First-principles data

PET-OMAD-S (machine-learned potential) predicts that Ga7N2P3As2 [R3m] has an atomic volume of 18.2 Å^3/atom.
rVV10 gives TiSn2S6 [R-3] an atomic volume of 22.5 Å^3/atom.
BLYP predicts that Rh7Li [Fm-3m] has an atomic volume of 14.5 Å^3/atom.
PET-OMat-S (machine-learned potential) gives PdCu [R-3m] (pressure: 9 GPa) an atomic volume of 13.0 Å^3/atom. Experiment gives PdCu (Pm-3m) at ambient pressure a volume of 13.34 Å³/atom (diffraction).
hybrid DFT (HSE06) predicts that B1 zirconium(III) nitride has an atomic volume of 11.9 Å^3/atom. Experiment gives it a volume of 11.99 Å³/atom (diffraction).
DFT (PBEsol) gives CuSiP2 [I-42d] (uniaxial strain ε = -3.6% along [100]) an atomic volume of 17.6 Å^3/atom.
MS2 gives Mg2TiPb [P4/mmm] an atomic volume of 20.3 Å^3/atom.
MACE-MPA-0 (machine-learned potential) gives Rh2Pd2SbAs [P4mm] (uniaxial strain ε = +1% along [110]) an atomic volume of 17.1 Å^3/atom.